[r²SCAN+rVV10] Cu2GeO5 (space group P-1): net moment = 0.00 μB per atom
[r²SCAN+rVV10] orthorhombic LiYbBi (space group #62): volume = 24.7 Å³ per atom
[G0W0 with the Bethe-Salpeter equation (from r²SCAN)] tetragonal NaBaH₃ (space group #140): theoretical optical gap by G0W0 and the Bethe-Salpeter equation = 4.04 eV, energy of the lowest direct exciton by G0W0 and the Bethe-Salpeter equation = 4.04 eV, theoretical binding energy of the exciton that the optical gap counts = 0.33 eV
[r²SCAN+rVV10] tetragonal RuOF₃ (space group #87): density = 4.67 g/cm³, energy above competing phases = 10 meV/atom, cohesive energy = 4.13 eV/atom
[r²SCAN] rhombohedral AgScSe₂ (space group #166): energy of formation = -1.25 eV per atom
[HSE] NaBeP (space group P-6m2): theoretical band gap = 1.28 eV
[r²SCANh] tetragonal DyCuOSe (space group #129): energy of formation = -2.27 eV per atom
[GGA-PBE] trigonal Nd₂O₂Se (space group #164): energy of formation = -2.97 eV per atom
[GGA-PBEsol] orthorhombic Y₉Zr₄Rh₄Sb₁₃ (space group #44): net moment = 0.00 μB per atom
[AFQMC on cohesion (with the RPA's size correction)] cubic KNa₂Sb (space group #225): cohesive energy by AFQMC = 2.03 eV per atom, share of the cohesive energy that comes from correlation = 50 %
[r²SCAN] cubic K₂LiFeH₆ (space group #225): net moment = 0.00 μB per atom
[r²SCAN] tetragonal ThFeB₄ (space group #123): density = 8.64 g/cm³, energy above competing phases = 29 meV/atom, cohesive energy = 6.41 eV/atom, states at Fermi level = 0.24 per eV per atom
[r²SCAN] tetragonal Sc₂Au₂In (space group #136): energy of formation = -0.83 eV per atom
[GGA-PBE] tetragonal Ti₄Ta₃Os₇ (space group #123): theoretical band gap = 0.00 eV
[GGA-PBE] elpasolite K₂NaTiF₆: largest atomic moment = 0.69 μB, magnetisation = 0.08 T, lead of parallel spins over the best other order = 0.0 meV per magnetic atom
[HSE06 with spin-orbit coupling] cubic YMgTl (space group #216): theoretical band gap = 0.38 eV
[r²SCAN+D4] monoclinic NbTeI₃ (space group #13): volume = 36.6 Å³ per atom
[r²SCAN+rVV10] triclinic Ga₂(NH₂)F₅ (space group #1): theoretical least direct gap = 4.72 eV
[HSE] monoclinic Lu₂Hf₂O₇ (space group #12): volume = 12.3 Å³ per atom
[r²SCAN+U] rhombohedral Co₂CrAsO₆ (space group #146): net moment = 0.30 μB per atom
[r²SCAN+rVV10] RbB3O5 (space group P212121), no spin: volume = 12.0 Å³ per atom [experiment: RbB3O5 (P212121): volume = 12.39 Å³/atom (diffraction)]
[GGA-PBE] rhombohedral Ga₂BiSb (space group #160): net moment = 0.00 μB per atom
[r²SCAN linear response, Monte Carlo] rhombohedral La₂CuRhO₆ (space group #148), transition: Curie: Curie temperature by linear response = 353 K
[a learned potential, on a structure that the potential relaxed and DFT didn't] tetragonal V₃Co₂Sb₃ (space group #119): volume by a learned potential, on a structure that it relaxed and DFT didn't = 17.64 Å³ per atom, formation energy by a learned potential, on a structure that it relaxed and DFT didn't = -0.111 eV per atom, energy above rivals by a learned potential, on a structure that it relaxed and DFT didn't = 169 meV per atom
[r²SCAN+rVV10] KFe2TcS4 (space group Cm): density = 3.22 g/cm³, energy above competing phases = 140 meV/atom, cohesive energy = 4.39 eV/atom
[PBE0] vaterite CaCO₃ (Ama2 model): theoretical least direct gap = 7.84 eV, density = 2.66 g/cm³, energy above competing phases = 48 meV/atom [experiment: CaCO3 (vaterite): density = 2.645 g/cm³ (298 K)]
[r²SCAN+U] orthorhombic NaNiO₂ (space group #59): volume = 9.9 Å³ per atom [experiment: NaNiO2 (C2/m): volume = 9.98 Å³/atom (diffraction)]
[GGA-PBE] tetragonal CoNi₂Be₅ (space group #123): energy of formation = -0.35 eV per atom
[GGA-PBE] EuVO3 (space group Pm-3m): largest atomic moment = 6.57 μB, magnetisation = 1.35 T, size of the spin polarisation at Fermi level = 61 %, lead of parallel spins over the best other order = -3 meV per magnetic atom
[r²SCAN] orthorhombic Pd₅Bi (space group #67): density = 12.52 g/cm³, cohesive energy = 3.98 eV/atom, states at Fermi level = 0.56 per eV per atom
[r²SCAN] CsYHfO4 (space group P-1): energy of formation = -3.33 eV per atom
[optB86b-vdW] Pa2Al (space group R-3m): energy of formation = -0.03 eV per atom